Simulation summary

gallium sulfide GaS [F-43m] by r2SCAN+D3(BJ)-ATM -> computed band gap 0.00 eV [expt.: GaS (beta polytype, hexagonal, P63/mmc): band gap = 2.53 eV (300 K, photomodulated reflectance)]
MgBe$_{3}$S$_{3}$Se [R3m] by r2SCANh -> computed band gap 2.46 eV
GeSiO4 [Cmmm], +2% uniaxial strain along [010] by GW (G₀W₀@PBEsol) -> computed band gap 4.87 eV
ordered In$_{0.5}$Al$_{0.5}$P$_{0.75}$As$_{0.25}$ [Amm2] by HSE06@PBE -> computed band gap 1.90 eV
manganese nickel chloride MnNiCl$_{4}$ [Cmmm], strained +1.5% in shear between [001] and [010] by DFT-HSE06 -> computed band gap 2.82 eV
yttrium scandium aluminum nitride YScAl$_{2}$N$_{4}$ [Pmm2], under uniaxial strain of -4.5% in the [100] direction by GW (G₀W₀@PBE) -> computed band gap 1.61 eV
SrPbTi2O6 [P4/mmm] by DFT (LDA) -> computed band gap 1.79 eV [expt.: Pb0.5Sr0.5TiO3 (alloy): optical gap = 3.55 eV (film)]
ZrSiO4 [I-4m2] by DFT (LDA) -> computed band gap 3.12 eV [expt.: ZrSiO4 (body-centred tetragonal, I41/amd): band gap = 6.5 eV (approximate experimental value)]